DFT results

trigonal VReS2Se2 [P3m1] (pressure: 1.5 GPa) was studied in DFT-LDA, where its D(E) averaged from about 0.2 eV below to about 0.2 eV above E_F equals 0.893 states/eV per atom.
tetragonal Ta5Ge3 [I4/mcm] ((001)-plane biaxial strain: -0.75%) was studied in DFT (PBEsol), where its volume per atom equals 16.3 Å^3/atom.
Within DFT-LDA, In3AlO6 [R3] (+1.6% biaxial strain in the (0001) plane) is found to have a directionally averaged hole effective mass (harmonic mean) of 2.751 m_0.
tetragonal B12PbSn [P4/mmm] (pressure: 12 GPa) was studied in PW91 (remark: doubtful), where its directionally averaged hole effective mass (harmonic mean) equals 0.400 m_0.
orthorhombic CdGeCS [Pmm2] (in the ZnGeCS lattice) was studied in DFT (PBE) (remark: without LO-TO splitting), where its highest phonon wavenumber at q = 0 (without LO–TO splitting) equals 750 cm-1.
Within WC, a two-dimensional (2D) nanosheet of GaTe (gallium monotelluride) (in-plane uniaxial ε = +3%, ⊥ shortest lattice translation) is found to have an E_vac − E_CBM of 4.08 eV.
CsCl-type RuAl was studied in AM05, where its computed E_gap equals 0.00 eV. Experiment gives it a band gap of 0 eV (metallic, no gap).
hexagonal boron nitride (pressure: 4.5 GPa) was studied in DFT-LDA, where its effective mass of electrons equals 0.38 m_0.